1. CaThV2O8 (I-4): PBEsol volume 12.4 Å³/atom
2. Be3GaAsTe3 (P3m1): r2SCAN+rVV10 volume 22.5 Å³/atom
3. CoAsTe (Pmn2_1): r2SCAN+rVV10 volume 18.2 Å³/atom
4. NaCaLa(O2)F4 (Cm): PBEsol volume 14.8 Å³/atom
5. LuHfPt2Sn2 (I-42d): r²SCAN volume 22.2 Å³/atom
6. RhIrSe3 (R-3): r2SCAN+rVV10 volume 18.9 Å³/atom
7. Ba5O3Se2 (Immm): r2SCAN+rVV10 volume 27.3 Å³/atom
8. MgCo2O4 (Pnma): r²SCAN volume 8.5 Å³/atom
9. LiTa3O8 (C2/c): HSE06 volume 11.5 Å³/atom; vs expt.: volume = 11.41 Å³/atom (diffraction)
10. NaLaAl3Si5 (P3m1): r²SCAN volume 21.4 Å³/atom
11. alpha-NiS (P63/mmc): r²SCAN volume 14.1 Å³/atom; vs expt.: volume = 13.60 Å³/atom (diffraction)
12. Gd2CuTiO6 (Pmc21): r2SCAN+U volume 13.2 Å³/atom
13. Sc2Tc3Al (P6_3/mmc): r²SCAN volume 16.8 Å³/atom
14. CdZn4S5 (R3m): r²SCAN volume 20.6 Å³/atom
15. NaPbBiTe3 (Imm2): r²SCAN volume 33.5 Å³/atom
16. Ga2GeTe (Pmn2_1): r2SCAN+rVV10 volume 26.3 Å³/atom
17. KMn2As2 (I4/mmm): r²SCAN volume 22.7 Å³/atom
18. BaSbO3 (I4/m): r²SCAN volume 15.3 Å³/atom
19. Cs3KSe4 (Immm): r2SCAN+rVV10 volume 41.6 Å³/atom
20. Pt3Ge2 (C2/m): PBEsol volume 16.6 Å³/atom; vs expt.: Pt3Ge2 (Pnma): volume = 15.83 Å³/atom (diffraction)
21. 211 MAX phase Ti2AlC: r²SCAN volume 13.9 Å³/atom
22. ordered Mg0.5Hg0.5As4 (C222_1): r²SCAN volume 24.3 Å³/atom
23. HoYRu2B4 (Amm2): r²SCAN volume 14.4 Å³/atom
24. K4Pt (Cmcm): r2SCAN+rVV10 volume 55.4 Å³/atom
25. VW6O12 (R3): r2SCANh volume 12.8 Å³/atom
26. Ta2WB4 (Imm2): PBEsol volume 9.9 Å³/atom
27. Zr3Ti2NbO (Fd-3m): r²SCAN volume 17.4 Å³/atom
28. ordered Ba0.8Sr0.2SnO3 (P4/mmm): r2SCAN+rVV10 volume 13.8 Å³/atom
29. Rb4KTlCd2Ga2Se8 (P1): HSE06 volume 33.0 Å³/atom
30. Mo3Si4As4Se2S6 (Cm): r²SCAN volume 21.1 Å³/atom
31. Ba4Ca2Sn9O24 (C2/m): r²SCAN volume 15.4 Å³/atom
32. W2Tc5Ge2 (I4/mmm): r²SCAN volume 14.5 Å³/atom